Calculated properties

α-quartz silica (P3_121, trigonal), ε_biax = +2.4% in the (0001) plane, all other strains zero | GGA-PBEsol | effective mass of electrons: 0.51 m_0; vs measured: SiO2 (amorphous): electron mass = 0.5 m_e (film, tunnelling effective mass, thermally grown thin oxide, Fowler-Nordheim tunnelling)
PdPt3SiGe3 (Pm, monoclinic) | GGA-PBE | mean atomic volume: 16.6 Å³/atom
η2-AlCu, uniaxial strain ∥ [001]: +2.4% | GGA-PBE | near-Fermi-level density of states (DOS, window half-width ≈ 0.2 eV): 0.199 states/eV per atom
TiMo (Cmmm, orthorhombic), uniaxial strain ∥ [010]: +0.5% | GGA-PBE | lowest zone-center optical phonon frequency (negative if imaginary): 165.8 cm⁻¹
MnPSe3 (manganese phosphorus triselenide) (R-3, rhombohedral), shear strain of +4.5% between the [11-20] and [1-100] directions | rev-vdW-DF2 | largest local magnetic moment (spin contribution): 4.112 μ_B | total energy per atom referenced to zero strain: 4.025 meV atom⁻¹ | shear stress component: 1.249 GPa; vs measured: unstrained MnPSe3 (R-3): ordered moment = 4.74 μB (for Mn, 4.2 K, neutron powder diffraction)
GdIn (Pm-3m, cubic), at the lattice parameters of CaIn | GGA-PBEsol | net spin moment: 3.60 μ_B/atom
Pb2FeTaO6 (lead iron tantalate) (P4/mmm, tetragonal) | GGA-PBEsol (remark: not the ground state) | bulk modulus K: 139 GPa
antifluorite dicalcium germanide | PET-MAD-S 1.6 (machine-learned potential) | E_form: -0.72 eV per atom
YSc2Ga2N5 (R-3m) | WC | effective mass of electrons: 0.40 m_0
Cu2SSe (P3m1), -2% biaxial strain in the (100) plane | GGA-PBEsol | mean atomic volume: 17.4 Å³/atom
BaCaTi2O6 (P4mm, tetragonal), ε_biax = +3% in the (001) plane, all other strains zero | GGA-PBE | average nearest-neighbor distance: 2.044 Å | smallest first-neighbour distance of barium: 2.762 Å | distance from Ba to its farthest first-shell neighbor: 2.894 Å
α-tin selenide (Pnma, orthorhombic), shear strain of +1.5% between the [001] and [100] directions | DFT-LDA | effective mass of electrons: 0.14 m_0
ReO3-type scandium fluoride | DFT-LDA | E_form: -4.17 eV per atom; vs measured: formation enthalpy = -1629.2 kJ/mol (298 K)
LiMnO2 (R3m) | GGA-PBE (remark: not the ground state) | near-Fermi-level density of states (DOS, window half-width ≈ 0.2 eV): 0.691 states/eV per atom | average electron speed at the Fermi level: 1.415 10⁵ m/s | spin polarization near EF: 81.30 % | largest local magnetic moment (spin contribution): 3.665 μ_B; vs measured: LiMnO2 (Pmmn): ordered moment = 3.69 μB (for Mn, 11 K, neutron powder diffraction)
NiCdCuAl (F-43m) | MACE-MPA-0 (machine-learned potential) | lowest zone-center optical phonon frequency (negative if imaginary): 121.9 cm⁻¹
BaPbHf2O6 (P4/mmm) | SevenNet-l3i5 (machine-learned potential) | E_form: -2.96 eV per atom
AuScO3 (C2/c, monoclinic) | GGA-PBEsol | avg. NN distance at the Sc site (4 neighbors): 2.089 Å
Pt5InPb (P4/mmm, tetragonal) | GGA-PBE | E_form: -0.19 eV per atom
Ru2PtAgAl (I4mm, tetragonal), ε = +4.5% along [110], all other strain components zero | GGA-PBEsol | average nearest-neighbor distance: 2.608 Å | smallest first-neighbour distance of platinum: 2.688 Å | distance from Pt to its farthest first-shell neighbor: 2.928 Å
tetragonal tin monoxide | rev-vdW-DF2 | mean atomic volume: 17.9 Å³/atom; vs measured: volume = 17.48 Å³/atom (diffraction)
In2GaAlN4 (Cm), +2% uniaxial strain along [100] | DFT-LDA | calculated direct gap Eg,dir: 0.667 eV
Sc3NSe3 (P-62m, hexagonal), uniaxial strain ∥ [11-20]: +1.5% | CHGNet 0.3.0 (machine-learned potential) | mean atomic volume: 20.3 Å³/atom
ZrSe2 (zirconium diselenide) (P4_2/nmc, tetragonal) | r2SCAN meta-GGA | total energy with respect to the P21/c structure: 184.2 meV atom⁻¹
Pb3Ta2O8 (C2, monoclinic) | r2SCAN meta-GGA | effective mass of electrons: 0.80 m_0